compound & space group & case & method & remark & result & lab value \\
\hline
Bi$_2$OS$_2$ & Cmc2$_1$, orthorhombic & - & Hartree-Fock & - & calculated band gap 7.24 eV & Bi2OS2 (tetragonal layered, CeOBiS2 type, P4/nmm): band gap 0.99 eV (powder, diffuse reflectance) \\
Hf3SnO8 & I-42m & +2.4% biaxial strain in the (001) plane & r²SCAN+D3(BJ)-ATM & - & lowest q = 0 optical phonon frequency ν$_{opt}$ (minus sign if imaginary) 40.87 cm^-1; one-third of the trace of the high-frequency dielectric tensor 4.730; mean long-wavelength refractive index 2.175; extraordinary minus ordinary refractive index -0.124 & - \\
Hg$_3$ZnTe$_4$ & Pm, monoclinic & -2.4% [100] uniaxial strain & Stillinger-Weber (force field) & without LO-TO splitting & highest Γ-point phonon frequency 257 cm^-1 & - \\
HgZn$_2$S$_3$ & P6$_3$mc, hexagonal & - & GGA-PBEsol & - & volume 21.1 Å³/atom & - \\
zinc-blende ScN & F-43m & - & r²SCAN & - & volume 14.5 Å³/atom & ScN (Fm-3m): volume 11.39 Å³/atom (diffraction) \\
SrMg$_2$PtCd & I4mm, tetragonal & - & r²SCAN & - & ΔH$_f$ -0.54 eV/atom & - \\
LiAgSe & F$\bar{4}$3m, cubic & in the LiAgTe lattice & r²SCAN & - & lowest q = 0 optical phonon frequency ν$_{opt}$ (minus sign if imaginary) 42.04 cm^-1 & - \\
Mg2HfTiO6 & R3 & -0.75% uniaxial strain along [0001] & r²SCAN & - & cell parameter a 5.174 angstrom; cell length c 13.86 angstrom; density 5.753 g/cc; mean distance to the closest neighbouring atom 1.964 angstrom; smallest first-neighbour distance of hafnium 1.998 angstrom; longest center-to-vertex distance in the Hf coordination polyhedron 2.188 angstrom & - \\